Calculated properties

PBEsol run on SrAgSCl in P4/nmm finished: hole mass (harmonic mean over directions) = 0.811 m_e
PBE run on LiCu2 in I4/mmm finished: formation energy = 0.0 eV per atom
PBE run on Ru3Rh2NiAl6 in Immm, +4.5% shear strain between [001] and [100] finished: density of states within about 0.4 eV of the Fermi level = 0.253 states/eV per atom, energy relative to the unstrained cell = 9.133 meV/atom, shear stress = 4.926 GPa
PBEsol run on Zn4S2TeSe in P-4m2 finished: volume = 22 Å³ per atom
PBEsol run on Y2ScBN4 in P2/m finished: mean distance from the B site to its 6 nearest neighbours = 2.226 Å
r²SCAN run on VZrCN in P3m1, on the lattice of VNbCN finished: calculated band gap = 0.0 eV
LDA run on LiCu3O2 in Pn-3m finished: density of states within about 0.4 eV of the Fermi level = 0.738 states/eV per atom
LDA run on CdNSe3 in C2/m, on the lattice of ZnNSe3 finished: density of states within about 0.2 eV of the Fermi level = 0.296 states/eV per atom
LDA run on MoNb5N6 in P-6m2 (remark: doubtful: it includes the strain energy of another functional's geometry) finished: formation energy = -1.4 eV per atom
PBE run on ordered Hf0.5Ti0.5O2 in P21 finished: calculated smallest direct gap = 2.576 eV
SCAN run on In3PSb2 in Cmmm finished: calculated band gap = 0.0 eV
rVV10 run on Au3In in P-3m1 (remark: doubtful: it includes the strain energy of another functional's geometry) finished: formation energy = 0.0 eV per atom
PBEsol run on YScGa2N4 in R-3m finished: calculated band gap = 0.6 eV
GLLB-SC run on K2PtC2 in P-3m1, +1% uniaxial strain along [11-20] (remark: doubtful) finished: mean electron effective mass = 0.36 electron masses
PET-MAD-S 1.6 (machine-learned potential) run on GaIn5N6 in P3m1 finished: volume = 15 Å³ per atom
PET-OMAD-S (machine-learned potential) run on fcc Pd finished: longitudinal speed of sound in a polycrystal = 4.526 km/s, transverse speed of sound in a polycrystal = 1.631 km/s, elastic Debye temperature = 226.0 K [experiment: longitudinal speed of sound 4.68 km/s (polycrystal), transverse speed of sound 1900 m/s, or 1.9 km/s (fcc), Debye temperature 275 K (from elastic constants, elastic constants extrapolated to 0 K)]
MACE-MPA-0 (machine-learned potential) run on FeZnTe2 in P-4m2 finished: bulk modulus = 47 GPa
LDA run on Ni4N in P-43m finished: density of states within about 0.2 eV of the Fermi level = 0.866 states/eV per atom
HSE06 run on 6H-SiC, +1.6% biaxial strain in the (0001) plane, other dimensions held finished: calculated band gap = 2.9 eV [experiment: unstrained SiC (6H, P63mc): band gap 3.0 eV (300 K)]
HSE06 run on CaCdSSe in Pmm2 finished: calculated smallest direct gap = 2.738 eV
LDA run on Pb2TiTaO6 in P4/mmm, -0.8% uniaxial strain along [110] finished: density of states within about 0.2 eV of the Fermi level = 0.269 states/eV per atom, energy relative to the unstrained cell = 0.350 meV/atom, uniaxial stress, positive in tension = -1.343 GPa
r²SCAN run on Y2Al3BN6 in Cm, on the lattice of In2Al3BN6 finished: mean distance to the nearest neighbour = 1.812 Å, mean distance from the Y site to its 4 nearest neighbours = 2.207 Å
PET-MAD-S 1.6 (machine-learned potential) run on Ru9Pt in P-6m2 finished: shear modulus (Hill average) = 140.7 GPa, Young's modulus (Hill average) = 358.7 GPa, elastic constant C11 = 466.4 GPa, elastic constant C12 = 173.6 GPa, elastic constant C13 = 146.1 GPa, elastic constant C33 = 527.0 GPa
GFN1-xTB (tight binding) run on SnSi3C2Ge2 in Pm, +0.8% biaxial strain in the (010) plane finished: volume = 17 Å³ per atom